Simulation summary

According to GGA-PBEsol, SrAs2O6 [P-31m] has a length of lattice vector a of 4.902 angstrom and a lattice parameter c of 5.436 angstrom. Experiment gives it a = 4.85, c = 5.41 Å (PbSb2O6 type).
At the PET-MAD-S 1.6 (machine-learned potential) level, monoclinic AgSbS3 [C2/m, No. 12] shows an elastic Debye temperature θ_D of 150.4 K.
At the rev-vdW-DF2 level, monoclinic W4Se3Te5 [Pm, No. 6] shows a DOS within ~0.4 eV of E_F of 0.261 states/eV per atom.
At the GGA-PBEsol level, a Se_Cl center in tetragonal YOCl [P4/nmm, No. 129] (-1.5% (001) epitaxial strain, dopant fraction 1/8) shows a theoretical largest gap near E_F of 3.745 eV and a theoretical energy of the lowest unoccupied state relative to the highest occupied state of 0.048 eV.
At the revTPSS level, Sn2Ge3Se2Te3 [Cm] (remark: doubtful: it includes the strain energy of another functional's geometry) shows a formation enthalpy of -0.2 eV/atom.
At the WC level, the (001) surface of NiS2 [Pnma] (8.3 Å film) (remark: doubtful: it includes the strain energy of another functional's geometry) shows a surface formation energy of 0.7 J/m².
At the GGA-PBEsol level, trigonal In3TeSeS (11-20) [P3m1, No. 156] (film 8.3 angstroms in thickness) shows a surface formation energy of 0.3 J/m².
According to GGA-PBE, rhombohedral Si5Ge3Sn2 [R3m, No. 160] has a formation enthalpy of 0.1 eV/atom.
At the GGA-PBEsol level, a Cr_V center in rutile VO2 [P4_2/mnm, No. 136] (substitution level 1/8) shows a length of lattice vector a of 4.526 angstrom, a lattice parameter c of 2.812 angstrom, an avg. dopant–NN distance (6 neighbors) of 1.923 angstrom and a ΔV_atom/V_atom of -0.278 %.
At the GGA-PBEsol level, a neutral V_Se center in a sheet of GeSe (36-atom simulation cell) shows a VBM depth below vacuum of 4.2 eV.
According to GGA-PBE, a sheet of WMoSe4 [Pmma] (1 layer) has a theoretical bandgap energy of 1.5 eV. Experiment gives Mo0.5W0.5Se2 (monolayer, P63/mmc) an optical gap of 1.63 eV (monolayer, 12 K, photoluminescence).
At the r²SCAN level, HfTi3Si8 [C222] shows a DOS within ~0.4 eV of E_F of 0.307 states/eV per atom.
According to MACE-MPA-0 (machine-learned potential), the (11-20) surface of hexagonal AgAuIn2O4 (silver gold indium oxide) [P-6m2, No. 187] (film 4.9 angstroms in thickness) has a surface formation energy of 0.8 J/m².
According to DFT-LDA, the (11-20) surface of rhombohedral YAlO3 (yttrium aluminum oxide) [R-3c, No. 167] (film 5.3 angstroms in thickness) has an electron affinity (EA) of 2.8 eV.
At the HSE06@PBE level, sphalerite ZnSe (110) (film 18.3 angstroms in thickness) shows a theoretical smallest direct gap of 2.436 eV. In experiments on bulk ZnSe (F-43m), the band gap is 2.6 eV (300 K).
At the r²SCAN level, a neutral V_In center in hexagonal InGa2P3 (indium gallium phosphide) [P6_3mc, No. 186] (36-atom cell, chemical potentials of the pure elements) shows a formation energy E_f of 3.9 eV.
According to vdW-DF-C09, PdPtGe [Pm] has a mean atomic volume of 15 Å³/atom.
According to DFT-LDA, the (001) surface of tetragonal Mg2ZnO3 (magnesium zinc oxide) [I4/mmm, No. 139] (film 19.0 angstroms in thickness) (remark: doubtful: it includes the strain energy of another functional's geometry) has a surface formation energy of 1.2 J/m².
At the GGA-PBE level, rhombohedral ScInN2 (scandium indium nitride) [R-3m, No. 166] shows a directional harmonic mean hole mass ⟨1/m_h*⟩⁻¹ of 0.412 mₑ.
At the AM05 level, the (11-20) surface of ilmenite CdSnO3 [R-3] (11.0 Å film) shows a VBM depth below vacuum of 6.7 eV.
According to GGA-PBEsol, the (0001) surface of rhombohedral GaInO3 (gallium indium oxide) [R-3, No. 148] (film 9.4 angstroms in thickness) has a VBM depth below vacuum of 6.4 eV.
At the PBE+D3(BJ) level, a Pb_Bi center in monoclinic BiSbTe3 [P2/m, No. 10] (25% Pb doping) shows a length of lattice vector a of 7.477 angstrom, a unit-cell parameter b of 4.287 angstrom, a lattice parameter c of 10.39 angstrom, an avg. dopant–NN distance (6 neighbors) of 3.172 angstrom and a ΔV_atom/V_atom of -0.944 %.
According to GGA-PBE, 2H-SiC [P6_3mc, No. 186] has a theoretical smallest direct gap of 3.945 eV. Experimentally, SiC (3C, F-43m) has a smallest direct gap of 6.0 eV (298 K).
At the GGA-PBEsol level, rhombohedral Hg2SeTe (11-20) [R3m, No. 160] (film 9.0 angstroms in thickness) shows a VBM depth below vacuum of 5.1 eV.